| formula | symmetry | case | functional | remark | result | expt. |
|---|---|---|---|---|---|---|
| ordered NiS<sub>0.5</sub>Te<sub>0.5</sub> | P-6m2 | - | PBE | - | density of states within about 0.2 eV of the Fermi energy 0.634 states/eV per atom; ⟨v<sub>F</sub>⟩ 3.845 10⁵ m/s | - |
| ordered Ge<sub>0.5</sub>Sn<sub>0.5</sub>S<sub>2</sub> | - | ultrathin sheet | PBE | - | electron affinity χ 5.6 eV | - |
| rock-salt SnAs | Fm-3m | - | SCAN | - | volume 24 Å3/atom | - |
| Ta<sub>2</sub>Mo | Fmmm | - | PBEsol | - | crystallographic density D<sub>x</sub> 15.07 g/cm^3; nearest-neighbor distance averaged over all atoms 2.711 Å; lattice constant a 3.211 Å; b-axis length 4.675 Å; lattice parameter c 13.44 Å; mean Ta-site bond distance (CN = 8) 2.807 Å | - |
| marcasite-type RuAs<sub>2</sub> | - | - | PBEsol | - | volume 17 Å3/atom | volume = 16.61 Å³/atom (diffraction) |
| AuAlCl<sub>4</sub> | C2/m | at 2 GPa | GLLB-SC | - | harmonic mean of the directional hole effective masses 2.436 m0 | - |
| SnSi<sub>11</sub> | R3 | +4.5% biaxial strain in the (0001) plane, other dimensions held | LDA | - | nearest-neighbor distance averaged over all atoms 2.410 Å; shortest Sn–neighbor distance in the first coordination shell 2.566 Å; distance from tin to the furthest atom in its first coordination sphere 2.611 Å | - |
| SrTaP<sub>2</sub>Cl | Ima2 | +3.6% biaxial strain in the (001) plane | PET-OMAD-S (machine-learned potential) | - | volume 23 Å3/atom | - |
| ZrTi<sub>2</sub>NbSi<sub>8</sub> | Pm | -1% uniaxial strain along [100] | PBE | - | theoretical band gap 0.0 eV | - |
| ordered W<sub>0.5</sub>Mo<sub>0.5</sub>S<sub>1.25</sub>Se<sub>0.75</sub> | - | ultrathin sheet, +3.6% uniaxial strain in its plane, at right angles to a shortest lattice vector, other dimensions held | MS2 | - | theoretical direct band gap 1.461 eV | - |
| WC-type NbN | - | +1% biaxial strain in the (0001) plane | PBE | - | volume 11 Å3/atom | unstrained NbN (P-6m2): volume = 10.44 Å³/atom (diffraction) |
| ScTaO<sub>4</sub> | P-4m2 | - | GW (G0W0 from PBE) | - | theoretical band gap 4.0 eV | - |
| ordered Hf<sub>0.5</sub>Ti<sub>0.5</sub>TaSi<sub>2</sub> | R3m | - | r2SCAN | - | lattice constant a 3.659 Å; lattice parameter c 35.86 Å; crystallographic density D<sub>x</sub> 8.394 g/cm^3; nearest-neighbor distance averaged over all atoms 2.569 Å | - |
| Zn<sub>4</sub>ZrSb<sub>2</sub>As<sub>2</sub> | P4/mmm | - | MACE-MPA-0 (machine-learned potential) | - | formation enthalpy -0.1 eV/atom | - |
| Ni6GaBi | Pmm2 | +1.5% biaxial strain in the (010) plane | LDA | doubtful | density of states within about 0.2 eV of the Fermi energy 0.852 states/eV per atom | - |
| Ta<sub>2</sub>MoHg | Fm-3m | at 4 GPa | PBEsol | without LO-TO splitting | highest Γ-point phonon frequency 194 cm^-1 | - |
| Ga<sub>2</sub>AlNAs<sub>2</sub> | I-4m2 | - | PBEsol | - | lowest optical phonon frequency at Γ (imaginary shown as negative) 70.91 cm^-1 | - |
| CaBe<sub>2</sub>As<sub>2</sub> | P-3m1 | +2% uniaxial strain along [0001], other dimensions held | r2SCAN | - | nearest-neighbor distance averaged over all atoms 2.463 Å; shortest Ca–neighbor distance in the first coordination shell 2.975 Å; distance from calcium to the furthest atom in its first coordination sphere 2.975 Å | - |
| Y<sub>2</sub>InN<sub>3</sub> | Immm | - | PBE | - | arithmetic mean of the Voigt and Reuss shear moduli 90.73 GPa; polycrystalline Young's modulus (Hill) 227.7 GPa; Voigt-Reuss-Hill Poisson ratio ν<sub>VRH</sub> 0.255; polycrystalline longitudinal elastic wave velocity v<sub>l</sub> 6.508 km/s; transverse acoustic velocity v<sub>T</sub> in polycrystalline form 3.733 km/s | - |
| BiPS<sub>4</sub> | I-4 | - | PBEsol | - | formation enthalpy -0.4 eV/atom | - |
| SrAl<sub>2</sub>ZrO<sub>6</sub> | R32 | at 16 GPa | HSE06@PBE | - | theoretical band gap 5.7 eV | - |
| Li<sub>8</sub>GeO<sub>6</sub> | R-3 | +1.6% biaxial strain in the (0001) plane | PET-OMat-S+D3(BJ) (machine-learned potential) | - | E<sub>strained</sub> − E<sub>unstrained</sub> 2.928 meV per atom; average in-plane stress (tensile positive) 3.637 GPa | - |
| HfS2 | P-3m1 | on the lattice of NbS2 | rev-vdW-DF2 | without LO-TO splitting | highest Γ-point phonon frequency 362 cm^-1 | unstrained HfS2 (1T, P-3m1): highest zone-centre phonon = 337.4 cm⁻¹ (single crystal, 300 K, Raman scattering) |
| ordered Ge<sub>0.5</sub>Si<sub>2.5</sub>N<sub>4</sub> | Pm | - | PBEsol | - | harmonic mean of the directional hole effective masses 1.065 m0 | - |